Computed values

Crystal; Symmetry; Method; Result; lab value
Ag2MnSiSe4; Pc; r²SCAN; net magnetic moment μ 0.00 μB/atom; -
LiScO2; I41/amd; r2SCANh; enthalpy of formation -3.28 eV per atom; -
CoNbO4; C2/m; HSE06; theoretical band gap Eg 3.36 eV; -
Tl2Hg3Te4; C2/c; G0W0 with spin-orbit coupling; theoretical band gap Eg 1.28 eV; optical gap 0.9 eV (at an unstated temperature)
MgZn2Te3; Cc; r²SCAN; cell volume per atom 30.3 Å^3/atom; -
Tl2HfS3; P2_1/m; the RPA on a reaction (on r2SCAN's orbitals); energy required to release solid sulfur (RPA) 1.71 eV per S atom; -
SrLu2O4; Pnma; HSE06; theoretical band gap Eg 5.30 eV; -
YCo2Si2; I4/mmm; r²SCAN; enthalpy of formation -0.76 eV per atom; -
Co5O8; F-43m; r²SCAN; "mean Li half-cell voltage on discharge to 0.05 V 1.93 V; lithium storage capacity with a lower cutoff voltage of 0.05 V 1015 mAh/g; volume change on Li uptake down to 0.05 V 96 %"; -
CuBeGaSe3; Cc; r2SCAN+rVV10; first-step O2 uptake by mass 4.2 %; -
ordered Mg0.75Zn0.25S; Pmn2_1; r²SCAN; net magnetic moment μ 0.00 μB/atom; -
barium zinc oxysulfide (BaZnOS); Cmcm; AFQMC on cohesion (against r2SCAN+rVV10); auxiliary-field quantum Monte Carlo correction to the cohesive energy -0.22 eV per atom; -